## InN in F-43m
PBE+D3(BJ) results
remark: without LO-TO splitting
highest phonon wavenumber at q = 0 (without LO–TO splitting): 450 cm⁻¹
measured: InN (F-43m): highest zone-centre phonon = 457 cm⁻¹ (film, Raman scattering)

## SrHg in Pm-3m
PBEsol results
remark: doubtful
mean atomic volume: 30.5 Å^3/atom
measured: volume = 30.93 Å³/atom (diffraction)

## Ba$_3$Hf$_2$TiO$_9$ in P-3m1
PBE results
remark: doubtful: it includes the strain energy of another functional's geometry
ΔH$_f$: -3.27 eV/atom

## ordered Mg$_{0.5}$Zn$_{0.5}$Sc$_2$O$_4$ in F-43m, +2.4% uniaxial deformation along [001]
r2SCAN results
calculated smallest direct gap: 4.144 eV

## ordered Ga$_{0.75}$Al$_{0.25}$N in Pm, biaxial ε$_∥$ = -1%, (001) plane
HSE06@PBE results
calculated band gap: 3.83 eV
measured: Ga0.75Al0.25N (alloy, P63mc): band gap = 3.95 eV (film, 106 nm, 300 K, spectroscopic ellipsometry)

## BaFeCoAs2 in I-4m2, +2.4% biaxial strain in the (100) plane, other dimensions held
MACE-MPA-0 (machine-learned potential) results
strain energy: 13.56 meV atom⁻¹
mean in-plane stress (negative in compression): 4.491 GPa

## ordered AlP$_{0.5}$As$_{0.25}$Sb$_{0.25}$ in P-42m
LDA results
ΔH$_f$: -0.44 eV/atom

## ScBi$_2$TiO$_6$ in R3
PBE results
volumetric mass density: 7.590 g/cm³
avg. NN distance r$_{NN}$: 2.089 Å
a: 5.806 Å
lattice constant c: 13.64 Å
average Ti-site bond length (6 nearest neighbors): 2.052 Å

## zinc-blende indium(III) antimonide in F-43m, biaxial ε$_∥$ = +1.5%, (001) plane
PBEsol results
lowest zone-center optical phonon frequency (negative if imaginary): 171.5 cm⁻¹

## InGa2Al2N5 in R3m, -2.4% biaxial strain in the (11-20) plane, other dimensions held
PBEsol results
calculated smallest direct gap: 1.074 eV

## Cd4HgSe5 in Imm2
Stillinger-Weber (force field) results
B$_0$: 53 GPa

## Sr$_2$MnPtO$_6$ in P4/mmm
PET-OMat-S (machine-learned potential) results
B$_0$: 126 GPa

## tetragonal CaMgHf2P4 in P4/mmm, no. 123, +2.25% [110]/[001] shear strain
PET-OMat-S (machine-learned potential) results
strain energy: 1.377 meV atom⁻¹
σ$_{shear}$: 1.020 GPa

## ordered Sn$_{0.5}$Ge$_{0.5}$Pb$_4$ in R3m
r2SCAN results
density of states N(E) averaged over approximately E$_F$ ± 0.2 eV: 0.267 states/eV per atom

## SnTi$_3$O$_8$ in P3m1
SevenNet-l3i5 (machine-learned potential) results
mean atomic volume: 25.9 Å^3/atom

## ordered W$_{0.5}$Mo$_{0.5}$S$_{0.75}$Te$_{1.25}$ in Pm
r2SCAN results
remark: doubtful: it includes the strain energy of another functional's geometry
ΔH$_f$: -0.46 eV/atom